First-principles data

| formula | space group | measured | method | formation energy [eV per atom] |
|---|---|---|---|---|
| Ca12Ga14O33 | I-4 | - | DFT (r2SCAN) | -2.56 |
| CaAl2Si2-type Cd2BaAs2 | - | - | r²SCANh | -0.84 |
| Ge2Sb2Se5 | P21/m | - | r²SCAN+rVV10 | -0.23 |
| K2PdBr4 | P4/mmm | formation enthalpy -938.1 kJ/mol (298.15 K, National Bureau of Standards selected thermochemical value) | r²SCAN+rVV10 | -1.32 |
| nickel germanide | P4/nmm | - | DFT (PBEsol) | -0.27 |
| TiMn6Ge6 | P6/mmm | - | DFT (r2SCAN) | -0.22 |
| Bi2TbO4Br | P4/mmm | - | DFT (r2SCAN) | -2.18 |
| K2P3 | Fddd | - | DFT (r2SCAN) | -0.57 |
| Ti3CaN4 | Pm-3m | - | r²SCAN+rVV10 | -1.64 |
| PdHf2Sb3 | P-4m2 | - | DFT (r2SCAN) | -0.54 |
| YCBr | C2/m | - | r²SCAN+rVV10 | -1.31 |
| Ga7Li3 | R-3m | - | r²SCAN+rVV10 | -0.24 |